Calculated properties

At the MACE-MPA-0 (machine-learned potential) level, Zn2ScAl3O8 (R-3m) shows a formation energy of -2.80 eV per atom.

At the MACE-MPA-0 (machine-learned potential) level, Hf2ZrGeO8 (P2) shows a formation energy of -3.13 eV per atom.

At the SevenNet-0 (machine-learned potential) level, Nb4BCO2 (P-3m1) shows a formation energy of -1.06 eV per atom.

According to DFT-r2SCAN, InSb3Se2Te4 (Cm) (remark: doubtful: it includes the strain energy of another functional's geometry) has a formation energy of -0.23 eV per atom.

According to DFT-r2SCAN, Ge3SSe2 (Immm) has a formation energy of -0.14 eV per atom.

At the MACE-MPA-0 (machine-learned potential) level, Ag3BrI2 (P-3m1) shows a formation energy of -0.36 eV per atom.

According to DFT-PBEsol, ZrGe2SiO8 (Pmmm) has a formation energy of -2.30 eV per atom.

At the DFT (LDA) level, HfNbTi2O8 (P-4m2) (remark: doubtful: it includes the strain energy of another functional's geometry) shows a formation energy of -3.41 eV per atom.

According to MACE-MPA-0 (machine-learned potential), Ti3Nb3C4 (P-3m1) has a formation energy of -0.55 eV per atom.

At the r2SCAN+D3(BJ) level, ScIn2Sb2As (P-6m2) shows a formation energy of -0.34 eV per atom.

According to SevenNet-0 (machine-learned potential), Mo4SSe5Te2 (P3m1) (P3m1 order with 12% unlike pairs) (remark: doubtful: it includes the strain energy of another functional's geometry) has a formation energy of -0.60 eV per atom.

According to DFT-PBEsol, MoCr2Pb6 (C222) (remark: not the ground state; doubtful: it includes the strain energy of another functional's geometry) has a formation energy of 0.64 eV per atom.

At the PBE+D3(BJ) level, Ga4Te2SeS (P3m1) shows a formation energy of -0.43 eV per atom.

At the DFT-PBE level, LiZnC12 (P6/mmm) shows a formation energy of -0.05 eV per atom.

According to DFT (LDA), La2AsO2 (I4/mmm) (remark: doubtful: it includes the strain energy of another functional's geometry) has a formation energy of -2.80 eV per atom.

When SiO2 (P41212) is measured, the formation enthalpy is -215.95 kcal/mol, or -3.1215 eV/atom (β-cristobalite, 298 K, low-temperature form, below 523 K). At the revPBE level, low cristobalite (silicon(IV) oxide) shows a formation energy of -2.70 eV per atom.

At the DFT-r2SCAN level, InSbSeTe2 (Imm2) (remark: doubtful: it includes the strain energy of another functional's geometry) shows a formation energy of -0.13 eV per atom.

When LiNbO3 (rhombohedral, R3c) is measured, the formation enthalpy is -1342 kJ/mol (powder, 298 K, oxide melt solution calorimetry with thermochemical cycle). According to DFT-PBE, ilmenite-type lithium metaniobate (R-3) has a formation energy of -2.57 eV per atom.

According to DFT-r2SCAN, TlGaSeTe (R3m) (remark: doubtful: it includes the strain energy of another functional's geometry) has a formation energy of -0.36 eV per atom.

At the PET-OMat-S (machine-learned potential) level, HfTiV2Si4 (Pm) shows a formation energy of -0.55 eV per atom.

At the SCAN level, HfWO5 (C2) (remark: doubtful: it includes the strain energy of another functional's geometry) shows a formation energy of -2.90 eV per atom.

According to DFT-PBE, La2IrCuSb4 (P-4m2) (remark: doubtful: it includes the strain energy of another functional's geometry) has a formation energy of -0.66 eV per atom.

At the WC level, Pb2Bi2O5 (P2_1/c) (remark: doubtful: it includes the strain energy of another functional's geometry) shows a formation energy of -1.08 eV per atom.

At the PET-OMat-S (machine-learned potential) level, ordered In2S1.5Te1.5 (C2/m) (remark: doubtful: it includes the strain energy of another functional's geometry) shows a formation energy of -0.34 eV per atom.

According to DFT-PBEsol, Mn2FePd3 (Pmmm) (remark: not the ground state; doubtful) has a formation energy of -0.04 eV per atom.

According to PET-OMat-S (machine-learned potential), FeSbS2Te2 (P-6m2) (remark: doubtful: it relaxed to a cell whose proportions differ from the given one's by over 8%) has a formation energy of 0.04 eV per atom.

According to revPBE, 2H-Si0.5Ge0.5 (remark: doubtful: it includes the strain energy of another functional's geometry) has a formation energy of 0.05 eV per atom.

At the DFT-r2SCAN level, Mg3ZnO4 (Pm-3m) (remark: doubtful: it includes the strain energy of another functional's geometry) shows a formation energy of -2.61 eV per atom.

At the rVV10 level, PbSiCSn (R3m) shows a formation energy of 0.20 eV per atom.

According to DFT-PBEsol, Mg4SnSiO8 (F-43m) has a formation energy of -2.59 eV per atom.

According to SCAN, ordered Mg0.25Zn0.75O (Cm) (remark: doubtful: it includes the strain energy of another functional's geometry) has a formation energy of -1.99 eV per atom.

According to MACE-MPA-0 (machine-learned potential), SnZn4O5 (Imm2) has a formation energy of -1.41 eV per atom.